## PdNiGe₂ (100) in Pmn2₁, no. 31, film 7.1 angstroms in thickness
PBE results
work function: 4.48 eV

## GaSb
PET-OMAD-S (machine-learned potential) results
volume: 28.5 Å³/atom

## RuRh in P4/mmm
PBEsol+D3(BJ)-ATM results
remark: doubtful
energy of mixing from Ru and Rh in the Fm-3m structure: -6.693 meV/atom

## KAlSiO4 in P31c, Ba substituting for K, 25% Ba
PBEsol results
remark: doubtful
net spin moment of the cell: 0.440 μB
largest spin moment on one atom: 0.039 μB

## ordered Zn₀.₇₅Cd₀.₂₅O in Pm3̄m, no. 221
PBE+D3(BJ) results
remark: doubtful
density of states within about 0.4 eV of the Fermi level: 0.033 states/eV per atom

## Ga5AsSb4 in I-4m2, (100) surface, 4.3 Å film
PBE results
electron affinity: 4.11 eV

## ordered SnSe₀.₅Te₀.₅ (112̄0) in R3̄m, no. 166, film 8.6 angstroms in thickness
HSE06 results
computed smallest direct gap: 1.006 eV

## purple plague (Al₂Au) in Fm3̄m, no. 225
EAM (force field) results
volume: 19.9 Å³/atom
measured: volume 18.00 Å³/atom (diffraction)

## SnSi₅ (112̄0) in P3m1, no. 156, film thickness: 6.0 Å, termination: H
r²SCAN results
ionization energy: 4.98 eV

## NbMoCN in P3m1, no. 156, W-on-Nb substitution, substitution level 1/9
PBEsol results
remark: doubtful: it includes the strain energy of another functional's geometry
substitution energy: 0.59 eV

## MoVS4 in P-6m2, neutral S vacancy (next to 3 V), 24-atom cell, from the pure elements
LDA results
remark: doubtful: it includes the strain energy of another functional's geometry
formation energy: 2.20 eV

## Ga3Al2InSb6 in Cm
MACE-MPA-0 (machine-learned potential) results
volume: 24.9 Å³/atom

## ordered W₀.₅Mo₀.₅S₂ in Pm, no. 6, 2D sheet, 2 layers thick
HSE06@PBE results
computed smallest direct gap: 2.230 eV
measured: bulk W0.5Mo0.5S2 (alloy, P63/mmc): smallest direct gap 1.85 eV (photoluminescence)

## AlBN₂ in Cm, no. 8
HSE06@PBE results
computed smallest direct gap: 4.807 eV

## PbHgSe₂ in R3m, no. 160, 2D sheet, 1L nanosheet
PBEsol+D3 results
remark: doubtful
electron affinity: 5.33 eV

## orthorhombic ZnSiN₂ in Pna2₁, no. 33
PET-OMAD-S (machine-learned potential) results
volume: 10.3 Å³/atom

## ordered PbS₀.₅Se₀.₅ in R3̄m, no. 166, neutral Se vacancy defect, calculated in a cell of 28 atoms
PBEsol results
computed widest gap near the Fermi level: 0.360 eV
computed gap between filled and empty levels: 0.360 eV
measured: undoped PbS0.5Se0.5 (alloy, Fm-3m): band gap 0.33 eV (300 K)

## AuAg in R3̄m, no. 166, Cd-on-Au substitution, 12.5% Cd-doped
PBE results
lattice constant a: 2.949 Å
lattice constant c: 14.34 Å
mean distance from the doped site to its 12 nearest neighbours: 2.949 Å
change in volume per atom: 0.850 %

## WMo₂Si₆ (010) in Immm, no. 71, film 7.8 angstroms in thickness
PBEsol results
work function: 4.50 eV

## TiSnSe₄ in P2/m, no. 10, 2D sheet, 4 layers thick
r²SCAN results
work function: 6.01 eV

## r-BN in R3m, sheet, 3 layers
HSE06 results
remark: doubtful
ionization energy: 6.68 eV

## Ti₆SeS₅ in P6̄m2, no. 187
PBEsol results
remark: doubtful: the average over energy may be far from the value at the Fermi level itself, and can even change the other way
density of states within about 0.4 eV of the Fermi level: 0.566 states/eV per atom

## Mn2RuPtP2 in Pmn21
PBEsol results
lattice constant a: 3.631 Å
lattice constant b: 6.099 Å
lattice constant c: 7.083 Å

## MgInAlO₄ in Imma, no. 74, neutral In vacancy defect, calculated in a cell of 28 atoms
r²SCAN results
net spin moment of the cell: 3 μB
largest spin moment on one atom: 0.446 μB

## MnFeAlGaF₁₀ in Cm, no. 8
HSE06 results
remark: doubtful: it includes the strain energy of another functional's geometry
energy of mixing from MnFeGa2F10 and MnFeAl2F10 in the C2/m structure: 3.506 meV/atom

## ordered In₀.₅Ga₁.₅O₃ in R3, no. 146, neutral interstitial F, calculated in a cell of 40 atoms
PBEsol results
largest shift of a host atom: 0.232 Å

## ordered Ge₀.₃₇₅Si₀.₆₂₅ in R3m, no. 160, neutral Ge vacancy defect (site 3 of 3), Ge-rich environment, 32 atoms per supercell
PBE results
remark: doubtful: it includes the strain energy of another functional's geometry
formation energy: 3.03 eV

## smithsonite (ZnCO₃) in R3̄c, no. 167, neutral native C interstitial, calculated in a cell of 40 atoms
PBEsol results
largest shift of a host atom: 0.730 Å

## La₂YLuO₆ in P3m1, no. 156
PBE results
shear modulus (Hill average): 25.36 GPa
Young's modulus (Hill average): 71.11 GPa
elastic constant C11: 205.5 GPa
elastic constant C12: 135.2 GPa
elastic constant C13: 78.40 GPa

## β-Sn in I4₁/amd, no. 141
r²SCAN results
density of states within about 0.2 eV of the Fermi level: 0.439 states/eV per atom
mean Fermi velocity: 13.29 10⁵ m/s

## CsCl-type KBr, neutral interstitial H, K-rich environment, 32 atoms per supercell
PBEsol results
formation energy: 2.40 eV

## TiGe₂O₆ in C2, no. 5
PBEsol results
mean electron effective mass: 1.33 m_e